Calculated properties

formula; space group; case; functional; remark; result; experimental value
orthorhombic Li2ZnCl2Br2; Cmmm, orthorhombic; -; LDA; doubtful; reciprocal of the direction-averaged inverse hole effective mass 0.821 m_e; -
trigonal CdZn5Se6; P3m1, trigonal; fixed MgZn5Se6 cell; HSE06; -; calculated electronic band gap 2.1 eV; unstrained CdZn5Se6 (alloy, F-43m): band gap 2.43 eV (295 K, free-exciton photoluminescence)